Simulation summary

TlMnTiO4 (Pnma) | PBE+U | volume 14.3 Å³ per atom
CdHgSTe (P3m1, trigonal), +0.75% uniaxial strain along [11-20] | PET-OMAD-S (machine-learned potential) | volume 29.6 Å³ per atom
BiSbTe3 (C2) | PET-OMAD-S (machine-learned potential) | volume 31.8 Å³ per atom
CuLaRbO<sub>3</sub> (Imm2, orthorhombic), at 6 GPa | DFT-PBEsol | volume 14.4 Å³ per atom
Zr<sub>2</sub>BiNaO<sub>6</sub> (R3, rhombohedral), +1% biaxial strain in the (10-10) plane | MACE-MPA-0+D3(BJ) (machine-learned potential) | volume 14.1 Å³ per atom
Zr2NbN3 (P-3m1), -1% biaxial strain in the (0001) plane | DFT-PBEsol | volume 11.2 Å³ per atom
NiFe<sub>7</sub> (C2/m, monoclinic), +1% biaxial strain in the (001) plane | EAM (force field) | volume 11.7 Å³ per atom
Nb<sub>3</sub>TaN<sub>4</sub> (R-3m, rhombohedral) | MACE-MPA-0 (machine-learned potential) | volume 11.0 Å³ per atom
In<sub>2</sub>Ag (I4/mmm, tetragonal) | DFT (LDA) | volume 21.0 Å³ per atom; vs expt.: In2Ag (I4/mcm): volume = 22.17 Å³/atom (diffraction)
Tl<sub>2</sub>La (P6<sub>3</sub>/mmc, hexagonal) | RPBE | volume 32.3 Å³ per atom
MnO<sub>2</sub> (P4<sub>2</sub>nm, tetragonal), at 12 GPa | DFT-r2SCAN | volume 8.8 Å³ per atom; vs expt.: MnO2 (P42/mnm) at ambient pressure: volume = 9.25 Å³/atom (diffraction)
Ge2PbC3 (P3m1) | DFT-r2SCAN | volume 14.4 Å³ per atom
HgSnBi2 (R3m) | DFT-PBE | volume 40.1 Å³ per atom
Pb<sub>2</sub>Si<sub>3</sub>C<sub>2</sub>Ge<sub>3</sub> (R3m, rhombohedral) | DFT-PBE | volume 20.2 Å³ per atom
SnSiGe2 (R3m), +2% biaxial strain in the (0001) plane | SevenNet-l3i5 (machine-learned potential) | volume 25.8 Å³ per atom
huntite-type Fe<sub>3</sub>YB<sub>4</sub>O<sub>12</sub> (R32, rhombohedral) | PBE+U | volume 10.2 Å³ per atom
CdZrN2 (R-3m) | vdW-DF-cx | volume 12.7 Å³ per atom
Rb4KNaAu2O2 (P4/mmm), -1.5% biaxial strain in the (001) plane | CHGNet 0.3.0 (machine-learned potential) | volume 31.0 Å³ per atom
delta-AuSn (P63/mmc) | DFT-PBEsol | volume 22.5 Å³ per atom; vs expt.: volume = 22.35 Å³/atom (diffraction)
NbBiPb<sub>2</sub>O<sub>6</sub> (P4/mmm, tetragonal), at 4 GPa | MACE-MPA-0 (machine-learned potential) | volume 15.2 Å³ per atom
AgLiF<sub>4</sub> (P2<sub>1</sub>/c, monoclinic) | PET-MAD-S 1.6 (machine-learned potential) | volume 13.0 Å³ per atom
Ru<sub>3</sub>WTi<sub>2</sub> (Cmmm, orthorhombic), -0.5% uniaxial strain along [100] | DFT-PBE | volume 14.8 Å³ per atom
cubic LuH<sub>2</sub> | DFT-PBE | volume 10.5 Å³ per atom; vs expt.: volume = 10.62 Å³/atom (diffraction)
Co<sub>2</sub>Ir (P3m1, trigonal), -1% uniaxial strain along [1-100] | DFT-PBE | volume 12.3 Å³ per atom